First-principles data

When Au is calculated with N12, the cell volume per atom is 17 A^3/atom. As measured, Au (Fm-3m) has a volume of 16.88 Å³/atom (293 K, diffraction).
We ran DFT (LDA) on tetragonal CaWO4 [I41/a] and found that its cell volume per atom is 12 A^3/atom. In experiments on it, the volume is 13.04 Å³/atom (298 K, diffraction).
We ran PET-OMAD-S (machine-learned potential) on orthorhombic ordered Ga0.75Al0.25P0.25As0.75 [Pmm2] (-3% biaxial strain in the (001) plane) and found that its cell volume per atom is 21 A^3/atom.
We ran PET-OMat-S (machine-learned potential) on tetragonal B3N2P [I-4m2] and found that its cell volume per atom is 8 A^3/atom.
When tetragonal BeGa2SiN4 [I-42m] is calculated with MS2, the cell volume per atom is 10 A^3/atom.
When tetragonal ordered Hg0.5Zn0.5SnSb2 [I-4] is calculated with HSEsol, the cell volume per atom is 32 A^3/atom.
We ran DFT-r2SCAN on monoclinic Ca2La4CoNi3 [Cm] and found that its cell volume per atom is 27 A^3/atom.
We ran PET-OMat-S+D3(BJ) (machine-learned potential) on Sb3GaSe2S2Te2 [Cm] and found that its cell volume per atom is 27 A^3/atom.
We ran PET-OMAD-S (machine-learned potential) on Sc4Ga3Si5 [Cm] and found that its cell volume per atom is 17 A^3/atom.
We ran DFT-r2SCAN on trigonal ordered In0.5Ga0.5P0.25As0.75 [P3m1] and found that its cell volume per atom is 25 A^3/atom.
We ran PET-OMat-S (machine-learned potential) on rhombohedral ordered SnGe1.5Si0.5N4 [R3m] (-0.75% uniaxial strain along [0001]) and found that its cell volume per atom is 11 A^3/atom.
We ran DFT (LDA) on Zn2CdS2Se [P3m1] and found that its cell volume per atom is 17 A^3/atom.
We ran DFT-PBEsol on VPd3Cu2 [P4/mmm] and found that its cell volume per atom is 13 A^3/atom.
We ran r2SCAN+D3(BJ) on rhombohedral YCdNS [R-3m] and found that its cell volume per atom is 19 A^3/atom.
We ran DFT (LDA) on In3GaTe2SeS [Cm] and found that its cell volume per atom is 30 A^3/atom.
When trigonal Mg6S5Se [P-3m1] is calculated with MACE-MPA-0 (machine-learned potential), the cell volume per atom is 18 A^3/atom.
We ran HISS on TaNb2P3 [I41md] and found that its cell volume per atom is 16 A^3/atom.
We ran DFT-r2SCAN on tetragonal WMoVCrC2 [P4mm] and found that its cell volume per atom is 11 A^3/atom.
When Ti2CoAl2 [I4mm] is calculated with DFT (LDA), the cell volume per atom is 14 A^3/atom.
When tetragonal SnSe3 [P4/mmm] is calculated with DFT-HSE06, the cell volume per atom is 24 A^3/atom.
When tetragonal LaNbS4 [I41/a] is calculated with TM, the cell volume per atom is 25 A^3/atom.
We ran PET-OMat-S (machine-learned potential) on tetragonal ZrVGe [I4/mmm] and found that its cell volume per atom is 17 A^3/atom.
We ran rVV10 on LaBr2 [R3m] and found that its cell volume per atom is 34 A^3/atom. Experiment gives LaBr2 (P63/mmc) a volume of 33.71 Å³/atom (diffraction).
When L12 MnNi3 (+2% uniaxial strain along [001]) is calculated with DFT-PBEsol, the cell volume per atom is 11 A^3/atom. Measurements on unstrained MnNi3 (Pm-3m) find a volume of 11.60 Å³/atom (diffraction).